Simulation summary

Calculations on beta1-Cu$_{3}$Al with AM05 yield an average DOS within approximately ±0.2 eV of the Fermi level of 0.264 states/eV per atom and a mean carrier speed at the Fermi energy of 11.88 10⁵ m/s.
Measurements on In0.75Al0.25P (alloy, P63mc) find a band gap of 2.05 eV (nanostructure, 300 K, cathodoluminescence). With optB88-vdW, we obtain for rhombohedral ordered In$_{0.75}$Al$_{0.25}$P (space group R3m, #160) (under +1.5% shear between [11-20] and [0001]) a calculated E$_{g}$ (direct) of 1.151 eV.
Calculations on cubic ZrRuRhGa (space group F-43m, #216) with PET-OMat-S (machine-learned potential) yield a polycrystalline longitudinal elastic wave velocity v$_{l}$ of 5.600 km/s, a transverse acoustic velocity v$_{T}$ in polycrystalline form of 3.036 km/s and a Debye characteristic temperature from elastic data of 403.1 K.
Calculations on cubic TiNbZn$_{4}$ (space group F-43m, #216) with HSE12 yield an atomic volume of 14.9 Å³/atom.
With LDA, we obtain for trigonal ordered Zr$_{0.5}$Ti$_{0.5}$O (space group P321, #150) an average DOS within approximately ±0.4 eV of the Fermi level of 0.245 states/eV per atom.
With r2SCAN, we obtain for rhombohedral Ba$_{3}$La$_{4}$O$_{9}$ (space group R-3, #148) a density of 5.792 g/cm3, an average nearest-neighbor distance ⟨d$_{NN}$⟩ of 2.430 Å, a length of lattice vector a of 6.382 Å, a c-axis length of 27.11 Å and a mean La-site bond distance (CN = 6) of 2.440 Å.
Calculations on tetragonal Li$_{2}$BeSiTe$_{4}$ (space group I-4, #82) (at 6 GPa) with PBEsol+D3(BJ) yield an atomic volume of 22.5 Å³/atom.
With PET-OMat-S (machine-learned potential), we obtain for hexagonal NiGeN$_{2}$ (space group P6$_{3}$/mmc, #194) a polycrystalline shear modulus in the Voigt-Reuss-Hill approximation of 103.5 GPa, a polycrystalline Young's modulus (Hill) of 257.9 GPa, an elastic stiffness coefficient c$_{11}$ of 256.0 GPa, an elastic stiffness coefficient c$_{12}$ of 100.1 GPa, an elastic stiffness coefficient c$_{13}$ of 101.0 GPa and an elastic stiffness coefficient c$_{33}$ of 455.5 GPa.
Calculations on orthorhombic ordered Si$_{3}$Sn$_{0.5}$Ge$_{1.5}$C (space group Fmm2, #42) with GFN1-xTB (tight binding) yield an atomic volume of 19.6 Å³/atom.
With optPBE-vdW, we obtain for orthorhombic ordered InP$_{0.25}$As$_{0.25}$Sb$_{0.5}$ (space group Pmm2, #25) ((001) in-plane biaxial strain of +1%, no out-of-plane cell relaxation) an E$_{strain}$ of 1.863 meV/atom and an average in-plane stress (tensile positive) of 0.905 GPa.
With PBEsol, we obtain for orthorhombic BiSbF$_{6}$ (space group Amm2, #38) an atomic volume of 13.7 Å³/atom.
Calculations on Cd4S2SeTe (space group I-42m) with Stillinger-Weber (force field) yield an elastic stiffness coefficient c$_{44}$ of 36.33 GPa, a ν$_{H}$ of 0.256, a polycrystalline longitudinal elastic wave velocity v$_{l}$ of 4.216 km/s, a transverse acoustic velocity v$_{T}$ in polycrystalline form of 2.416 km/s and a Debye characteristic temperature from elastic data of 264.2 K.
With LDA, we obtain for cubic Na$_{2}$LiPb (space group F-43m, #216) an atomic volume of 23.3 Å³/atom.
Calculations on monoclinic ordered Cd$_{0.5}$Hg$_{0.5}$Sb$_{2}$S$_{4}$ (space group C2/m, #12) with HSE06+D3(BJ) yield a heat of formation of -0.43 eV atom⁻¹.
Calculations on LaLuS2 (space group R3m) with rSCAN yield a heat of formation of -2.24 eV atom⁻¹.
Calculations on orthorhombic TiAgZnAl (space group Pmmm, #47) with HSE06 (remark: doubtful: it relaxed to a cell whose proportions differ from the given one's by over 8%; without LO-TO splitting) yield a highest Γ-point phonon frequency of 345 cm^-1.
With r2SCAN, we obtain for LiY2RuO6 (space group P21/c) (remark: not the ground state) a calculated E$_{gap}$ of 1.01 eV.
With MS0, we obtain for CaMgIn2 (space group Fm-3m) a calculated E$_{gap}$ of 0.00 eV.
Calculations on orthorhombic TaW$_{3}$B$_{4}$ (space group Pmm2, #25) with WC yield an average DOS within approximately ±0.2 eV of the Fermi level of 0.351 states/eV per atom.
With PET-OMat-S (machine-learned potential), we obtain for HfAuCu4 (space group F-43m) a polycrystalline shear modulus in the Voigt-Reuss-Hill approximation of 71.76 GPa, a polycrystalline Young's modulus (Hill) of 184.7 GPa, an elastic stiffness coefficient c$_{11}$ of 232.5 GPa, an elastic stiffness coefficient c$_{12}$ of 100.6 GPa, an elastic stiffness coefficient c$_{44}$ of 75.92 GPa and a ν$_{H}$ of 0.287.
With HSE06, we obtain for orthorhombic PdAuIn (space group Imma, #74) a frequency of the lowest Γ-point optical mode (negative values denote imaginary frequencies) of 30.00 cm^-1.
Calculations on monoclinic TaWAl$_{2}$ (space group Pm, #6) with HSE03 yield a frequency of the lowest Γ-point optical mode (negative values denote imaginary frequencies) of 133.0 cm^-1.
With PBEsol, we obtain for SrRhGe3 (space group I4mm) a frequency of the lowest Γ-point optical mode (negative values denote imaginary frequencies) of 104.5 cm^-1, a phonon resistivity ρ$_{ph}$ perpendicular to c at T = 300 K of 28.45 μΩ·cm, a phonon-limited resistivity along the c axis at 300 K of 21.20 μΩ·cm, a λ of 0.413 and an electron mean free path at 300 K of 8.063 nm.
With HSE06, we obtain for K2NaH3F6 (space group C2/m) a calculated E$_{gap}$ of 8.84 eV.